Computed values

| formula | space group | system | method | result | experiment |
|---|---|---|---|---|---|
| CoMoO5P | Imma, no. 74 | - | r²SCAN+U | ρ 4.67 g/cm3; energy above the lowest-energy combination of other phases 17 meV per atom | - |
| BaSiN2 | C2/c | - | hybrid DFT (HSE06) | E_f -1.09 eV/atom | - |
| TlFeP2O8 | C2/m, no. 12 | - | r²SCAN+U | largest site-resolved magnetic moment 4.00 Bohr magnetons; μ_0M 0.00 T; energy advantage of parallel spin alignment over the best alternative arrangement -7 meV per magnetic atom | - |
| BaAgTeF | P4/nmm, no. 129 | - | DFT (r2SCAN) | calculated VBM–CBM gap 2.07 eV | - |
| pyrochlore Lu2V2O7 | Fd-3m | - | hybrid DFT (HSE06) | net spin moment 0.18 μB/atom | saturation moment per atom 0.169 μB (pyrochlore, 4.2 K) |
| La2NiTiO6 | R-3 | - | r²SCAN+U | net spin moment 0.00 μB/atom | - |
| Sr2GeO3Se | Cmc21, no. 36 | - | r²SCAN+rVV10 | volume 19.0 Å³/atom | - |
| Zr2O3 | Pnma, no. 62 | - | DFT (PBE) | volume 11.3 Å³/atom | - |
| Pd2Li9O4F5 | Immm, no. 71 | - | hybrid DFT (HSE06) | calculated VBM–CBM gap 3.69 eV | - |
| Ga2Mn3Lu3Si | P-62m, no. 189 | - | DFT (r2SCAN) | largest site-resolved magnetic moment 3.75 Bohr magnetons; μ_0M 0.00 T; modulus of the electron spin polarization P(E_F) 0.0 %; energy advantage of parallel spin alignment over the best alternative arrangement -136 meV per magnetic atom | - |
| C2SbH7 | Pmn21, no. 31 | - | r²SCAN+D4 | E_f -0.04 eV/atom | - |
| CrLiGe2O6 | R3, no. 146 | - | DFT (r2SCAN) | B_0 196 GPa | - |
| Gd5Si2Sb2 | Cmce | - | DFT (PBE) | ρ 7.51 g/cm3; energy above the lowest-energy combination of other phases -14 meV per atom; cohesive energy (E_coh) 4.60 eV/atom; density of states at the Fermi energy 0.77 per eV per atom | - |
| MoNiP2 | P63/mmc | - | DFT (r2SCAN) | E_f -0.63 eV/atom | - |
| VPu2O6 | P4/nmm, no. 129 | - | DFT (r2SCAN) | volume 13.0 Å³/atom | - |
| MgTe2 | Pnnm, no. 58 | - | DFT (PBE) | volume 31.0 Å³/atom | MgTe2 (Pa-3): volume 28.89 Å³/atom (diffraction) |
| Si2B2O7 | C2, no. 5 | - | DFT (r2SCAN) | bulk modulus B 39 GPa; rigidity modulus 37 GPa; Young's modulus 85 GPa | - |
| AlZrHf2N | Cmcm, no. 63 | - | DFT (r2SCAN) | ρ 9.62 g/cm3; energy above the lowest-energy combination of other phases 1 meV per atom; cohesive energy (E_coh) 6.42 eV/atom; density of states at the Fermi energy 0.47 per eV per atom | - |
| ZnPd6Pr | Fm-3m, no. 225 | - | DFT (r2SCAN) | E_f -0.50 eV/atom | - |
| OsNF2 | Cc, no. 9 | - | DFT (r2SCAN) | ρ 7.75 g/cm3; energy above the lowest-energy combination of other phases 85 meV per atom; cohesive energy (E_coh) 4.75 eV/atom; density of states at the Fermi energy 0.22 per eV per atom | - |
| Cu2SrSiSe4 | Ama2, no. 40 | - | DFT (PBE) | volume 23.9 Å³/atom | - |
| PrBi2O4I | P4/mmm | - | DFT (PBE) | volume 19.9 Å³/atom | volume 18.94 Å³/atom (diffraction) |
| SnMgSrS4 | I-4, no. 82 | - | DFT (PBE) | calculated E_g (direct) 2.56 eV | - |
| Fe5Co2P | Cmcm | - | DFT (r2SCAN) | largest site-resolved magnetic moment 2.91 Bohr magnetons; μ_0M 2.11 T; modulus of the electron spin polarization P(E_F) 42 %; energy advantage of parallel spin alignment over the best alternative arrangement 132 meV per magnetic atom | - |
| Eu2CaH6 | P-6, no. 174 | - | DFT (PBEsol) | f → unoccupied band transition energy within Hubbard-I 1.1 eV | - |
| RuFeSr2O4 | I4/mmm, no. 139 | - | DFT (r2SCAN) | E_f -2.05 eV/atom | - |
| Ca2SrBr6 | Pbcn, no. 60 | - | r²SCAN+rVV10 | E_f -2.33 eV/atom | - |
| Y3NiZn3Si2 | P-62m | - | DFT (r2SCAN) | net spin moment 0.00 μB/atom | - |
| RuMoAs2 | P21/m, no. 11 | - | DFT (r2SCAN) | net spin moment 0.00 μB/atom | - |
| TiMgLa2O6 | P21/c, no. 14 | start: r²SCAN | GW (G0W0 from r²SCAN) | calculated VBM–CBM gap 5.54 eV | - |
| NbMnI4 | P-3m1, no. 164 | - | r²SCAN+U+rVV10 | net spin moment 0.00 μB/atom | - |
| Ba13Ni2In4 | Immm | - | DFT (r2SCAN) | volume 50.6 Å³/atom | - |